Calculated properties

PBE0 gives neutral selenium on the mercury site in ordered HgTe0.75Se0.25 (space group P-43m, no. 215) (32-atom host supercell) a calculated maximum gap around the Fermi energy of 1.370 eV and a calculated gap between the highest occupied and lowest unoccupied levels of 1.370 eV.
DFT-HSE06 gives a neutral Zn vacancy in Mg3ZnO4 (space group Pm-3m) (32-atom cell) (remark: doubtful: the moment doesn't fit the electron count, so bands are partly filled on this k-mesh) a calculated maximum gap around the Fermi energy of 4.471 eV, a calculated gap between the highest occupied and lowest unoccupied levels of 0.000 eV, a total spin magnetic moment of the cell of 0.750 Bohr magnetons and a highest spin moment of any atom of 0.053 Bohr magnetons.
PBE0 predicts that substitutional iodine on the tellurium site (next to 2 Mn and 2 Zn) in Zn2MnTe3 (space group Cm, no. 8) (1 of 18 replaced) has a calculated maximum gap around the Fermi energy of 2.052 eV, a calculated gap between the highest occupied and lowest unoccupied levels of 0.940 eV, a total spin magnetic moment of the cell of 1 Bohr magnetons and a highest spin moment of any atom of 4.475 Bohr magnetons.
HSE06@PBE gives a neutral oxygen interstitial in alpha-cristobalite silicon dioxide (24-atom host supercell) a calculated maximum gap around the Fermi energy of 6.795 eV and a calculated gap between the highest occupied and lowest unoccupied levels of 6.795 eV. Experimentally, undoped SiO2 (quartz, P3121) has a band gap of 9.0 eV (approximate).
TPSS predicts that neutral silicon on the zinc site in ZnSiCl6 (space group R-3, no. 148) (32-atom host supercell) has a calculated maximum gap around the Fermi energy of 1.941 eV and a calculated gap between the highest occupied and lowest unoccupied levels of 1.941 eV.
r2SCAN+rVV10 gives Sb4Se3Te3 (space group P-1) a calculated maximum gap around the Fermi energy of 0.325 eV and a calculated gap between the highest occupied and lowest unoccupied levels of 0.325 eV. In experiments on Sb2Se1.5Te1.5 (alloy), the optical gap is 0.09 eV (optical properties).
DFT (LDA) gives 1T-HfS2 (space group P-3m1) a calculated maximum gap around the Fermi energy of 0.874 eV and a calculated gap between the highest occupied and lowest unoccupied levels of 0.874 eV. In experiments on it, the band gap is 1.9 eV.
vdW-DF-C09 gives Ge substituting for Si in beta-Si3N4 (space group P63/m) (1 in 12) a calculated maximum gap around the Fermi energy of 3.852 eV and a calculated gap between the highest occupied and lowest unoccupied levels of 3.852 eV. In experiments on undoped Si3N4 (amorphous), the band gap is 5.0 eV (approximate value).
RPBE gives substitutional mercury on the indium site in AlGa2InO6 (space group R3, no. 146) (1 of 4 replaced) a calculated maximum gap around the Fermi energy of 1.945 eV and a calculated gap between the highest occupied and lowest unoccupied levels of 0.000 eV.
PBE0 predicts that CdHg2Zn2Te5 (space group Cm) has a calculated maximum gap around the Fermi energy of 2.016 eV and a calculated gap between the highest occupied and lowest unoccupied levels of 2.016 eV.
DFT-PBE predicts that a neutral gallium vacancy (site 2 of 6) in AlGa6As6Sb (space group P1, no. 1) (28-atom host supercell) has a calculated maximum gap around the Fermi energy of 0.358 eV and a calculated gap between the highest occupied and lowest unoccupied levels of 0.000 eV.
DFT-PBEsol predicts that Sb substituting for Ge (6-fold site) in Ge3Si3N8 (space group R-3m) (1 in 6) has a calculated maximum gap around the Fermi energy of 1.990 eV and a calculated gap between the highest occupied and lowest unoccupied levels of 0.000 eV.
HSEsol predicts that zinc-blende aluminium antimonide has a calculated maximum gap around the Fermi energy of 1.782 eV and a calculated gap between the highest occupied and lowest unoccupied levels of 1.782 eV. When it is measured, the band gap is 1.65 eV (zincblende).
PBE+D3 predicts that a neutral nitrogen vacancy (next to 1 Ga and 3 In) in ordered In0.5Ga0.5N (space group P3m1, no. 156) (32-atom host supercell) has a calculated maximum gap around the Fermi energy of 0.900 eV and a calculated gap between the highest occupied and lowest unoccupied levels of 0.000 eV. When In0.5Ga0.5N (alloy, wurtzite, P63mc) is measured, the band gap is 1.75 eV (film, 295 K, optical absorption).
DFT-r2SCAN gives YNbO4 (space group P2/c) a calculated maximum gap around the Fermi energy of 3.860 eV and a calculated gap between the highest occupied and lowest unoccupied levels of 3.860 eV. In the lab, YNbO4 (monoclinic fergusonite, C2/c) shows a band gap of 4.55 eV (powder, UV-vis diffuse reflectance).
DFT-r2SCAN predicts that substitutional tin on the aluminum site in chalcopyrite silver aluminium telluride (doped with 10% tin) has a calculated maximum gap around the Fermi energy of 0.689 eV and a calculated gap between the highest occupied and lowest unoccupied levels of 0.207 eV. Measurements on undoped AgAlTe2 (chalcopyrite, I-42d) find a band gap of 2.2 eV.
LDA+U gives a neutral Cu vacancy in Cu2O (space group Pn-3m) (24-atom cell) (remark: doubtful) a calculated maximum gap around the Fermi energy of 0.862 eV. In the lab, undoped Cu2O (Pn-3m) shows a band gap of 2.0 eV (0 K).
DFT-r2SCAN gives Na substituting for Cd (next to 4 Br and 2 S) in CdSbS2Br (space group C2/m) (1 in 6) a calculated maximum gap around the Fermi energy of 1.889 eV and a calculated gap between the highest occupied and lowest unoccupied levels of 0.000 eV.
optB86b-vdW gives palladium diphosphide (space group C2/c, no. 15) a calculated maximum gap around the Fermi energy of 0.321 eV and a calculated gap between the highest occupied and lowest unoccupied levels of 0.321 eV. When PdP2 (C2/c) is measured, the band gap is 0.65 eV.
DFT-PBEsol predicts that substitutional selenium on the sulfur site in wurtzite cadmium(II) sulfide (1 of 18 replaced) has a calculated maximum gap around the Fermi energy of 1.043 eV and a calculated gap between the highest occupied and lowest unoccupied levels of 1.043 eV. Experimentally, undoped CdS (P63mc) has a band gap of 2.58 eV (at 1.3 K).
DFT-PBEsol predicts that substitutional copper on the magnesium site in periclase (magnesia) (1 of 16 replaced) has a calculated maximum gap around the Fermi energy of 2.958 eV and a calculated gap between the highest occupied and lowest unoccupied levels of 0.000 eV. Experimentally, undoped MgO (Fm-3m) has a band gap of 7.8 eV.
DFT-PBEsol predicts that calcite calcium carbonate has a calculated maximum gap around the Fermi energy of 5.050 eV and a calculated gap between the highest occupied and lowest unoccupied levels of 5.050 eV.
DFT-PBEsol gives a neutral oxygen vacancy in Sr2NaO6Cl (space group Fm-3m, no. 225) (40-atom host supercell) a calculated maximum gap around the Fermi energy of 1.037 eV and a calculated gap between the highest occupied and lowest unoccupied levels of 1.037 eV.
r2SCAN+D3(BJ) gives ordered GaSe0.5S0.5 (space group P-6m2, no. 187) a calculated maximum gap around the Fermi energy of 1.502 eV and a calculated gap between the highest occupied and lowest unoccupied levels of 1.502 eV.